DFT results

V4W (R-3m, No. 166) | GGA-PBEsol | volume 13.5 Å³ per atom
Fe3Pd3Pt2 (P-4m2, No. 115), +1.5% (001) biaxial strain | GGA-PBEsol | volume 13.9 Å³ per atom
CoTi2 (I4/mmm, No. 139), -1.2% uniaxial deformation along [110] | HSE06 hybrid DFT | volume 14.7 Å³ per atom [lab value: unstrained CoTi2 (Fd-3m): volume = 12.70 Å³/atom (diffraction)]
Cd5Mg2STe6 (Cm, No. 8), -1% uniaxial deformation along [010] | GGA-PBEsol | volume 32.0 Å³ per atom
hexagonal LiO | HSE06 hybrid DFT | volume 8.0 Å³ per atom [lab value: volume = 8.47 Å³/atom (diffraction)]
Rh5Fe (P4/mmm), at 5 GPa | MACE-MPA-0 (machine-learned potential) (remark: not the ground state) | volume 13.7 Å³ per atom
Al5Cu3 (Pmmm, No. 47) | GGA-PBEsol | volume 14.0 Å³ per atom
IrO2 (P42/mnm) | DFT-LDA | volume 10.3 Å³ per atom [lab value: volume = 10.68 Å³/atom (diffraction)]